Task: estimate the DFT (r2SCAN) result for a Sb substitutional on Ti (SbTi) in cubic strontium titanium oxide (Pm-3m) (1 out of 7).
Answer: lattice constant a 3.933 Å, mean distance from the doped site to its 6 nearest neighbours 1.961 Å and change in volume per atom 1.476 %

Task: estimate the DFT (PBEsol) result for a vanadium substitutional on Ti (site 1 of 3) in TiSiC$_{2}$ (P3m1) (1 out of 9).
Answer: lattice constant a 3.174 Å, lattice constant c 15.79 Å, mean distance from the doped site to its 4 nearest neighbours 1.901 Å and change in volume per atom -0.849 %

Task: estimate the PBE+D3(BJ) result for W$_{2}$Se$_{3}$S (Cm).
Answer: lattice constant a 25.93 Å, lattice constant b 3.249 Å, lattice constant c 5.622 Å, density 9.143 g/cm³, mean distance to the nearest neighbour 2.471 Å and β of the conventional cell 102.4 °

Q: What does DFT (PBE) give for ZnAl6 (R-3m)?
A: The lattice constant a is 2.876 Å and the lattice constant c is 47.82 Å.

Q: What does DFT (PBEsol) give for Ta$_{2}$NbN$_{3}$ (tantalum niobium nitride) (P3)?
A: The lattice constant a is 5.186 Å and the lattice constant c is 5.791 Å.

Task: estimate the DFT (PBE) result for the Eu-Ga compound EuGa$_{4}$ (I4/mmm).
Answer: lattice constant a 4.431 Å, lattice constant c 10.62 Å, density 6.865 g/cm³, mean distance to the nearest neighbour 2.719 Å and mean distance from Ga to its 4 nearest neighbours 2.609 Å
In the lab, it shows a = 4.39, c = 10.672 Å (tetragonal BaAl4-type, 90 K, single crystal X-ray diffraction).

Q: What does DFT (PBEsol) give for Cs$_{3}$CuO (cesium copper oxide) (P6$_{3}$/mmc)?
A: The lattice constant a is 7.764 Å and the lattice constant c is 6.975 Å.

Task: estimate the DFT (PBEsol) result for Sn4S7Te (R3m).
Answer: lattice constant a 7.516 Å and lattice constant c 17.90 Å